DFT results

We ran DFT-HSE06 on Bi₂Si₄O₁₁ in P1, No. 1 and found that its calculated minimum vertical gap between the valence and conduction bands is 6.00 eV.

We ran DFT-HSE06 on brucite (MDH) and found that its calculated minimum vertical gap between the valence and conduction bands is 6.33 eV.

When Li10Mg3Zn7N10 in Pmn21 is calculated with DFT-HSE06, the calculated minimum vertical gap between the valence and conduction bands is 2.02 eV.

When ordered Hg₀.₆Cd₀.₄BeTe₂ in C2, No. 5 is calculated with r²SCAN+rVV10, the calculated minimum vertical gap between the valence and conduction bands is 1.72 eV.

We ran DFT-HSE06 on Zn3Ga4Al3Ge3N13 in C2221 and found that its calculated minimum vertical gap between the valence and conduction bands is 3.51 eV and its calculated band gap including spin-orbit coupling is 3.51 eV.

When Rh₂Hf₃O₉ in C2/c, No. 15 is calculated with DFT-HSE06, the calculated minimum vertical gap between the valence and conduction bands is 2.72 eV.

When Bi₂MgTe₄ in C2/m, No. 12 is calculated with r²SCAN+rVV10, the calculated minimum vertical gap between the valence and conduction bands is 1.32 eV.

When CaCdIn(OH)S₃ in P3m1, No. 156 is calculated with HSE06+D3, the calculated minimum vertical gap between the valence and conduction bands is 1.52 eV, the calculated band gap including spin-orbit coupling is 1.50 eV, the mass per unit volume is 4.16 g/cm³ and the energy relative to competing phases is 63 meV atom⁻¹.

We ran DFT-HSE06 on NiCoCrNbO6 in R3 and found that its calculated minimum vertical gap between the valence and conduction bands is 3.43 eV and its calculated band gap including spin-orbit coupling is 3.32 eV.

We ran DFT-HSE06 on KPb₄V₃O₁₂ in P-3, No. 147 and found that its calculated minimum vertical gap between the valence and conduction bands is 4.23 eV, its mass per unit volume is 5.97 g/cm³ and its energy relative to competing phases is -23 meV atom⁻¹.

We ran DFT-r2SCAN on Hg₂Ta₂O₇ in Fd-3m, No. 227 and found that its calculated minimum vertical gap between the valence and conduction bands is 1.60 eV.

When copper sesquioxide in Fdd2, No. 43 is calculated with r²SCAN+U+rVV10, the calculated minimum vertical gap between the valence and conduction bands is 0.38 eV.

When LiVMoO6 in C2/m is calculated with DFT-HSE06, the calculated minimum vertical gap between the valence and conduction bands is 4.15 eV and the calculated band gap including spin-orbit coupling is 4.13 eV.

When silver chromium diselenide in R3m, No. 160 is calculated with r²SCANh, the calculated minimum vertical gap between the valence and conduction bands is 1.93 eV, the calculated band gap including spin-orbit coupling is 1.17 eV, the mass per unit volume is 6.23 g/cm³ and the energy relative to competing phases is -20 meV atom⁻¹. Experiment gives it a band gap of 0.5 eV (ordered layered phase, single crystal, optical conductivity from reflectivity). Experiment gives AgCrSe2 (R3m) a smallest direct gap of 0.84 eV (film, 100 nm, optical absorption edge).

We ran DFT-HSE06 on HAs₃O₈ in P1, No. 1 and found that its calculated minimum vertical gap between the valence and conduction bands is 4.62 eV.

We ran DFT-HSE06 on BaHo₂Te₄ in Pnma, No. 62 (remark: 4f levels left out) and found that its calculated minimum vertical gap between the valence and conduction bands is 1.34 eV and its calculated band gap including spin-orbit coupling is 1.11 eV.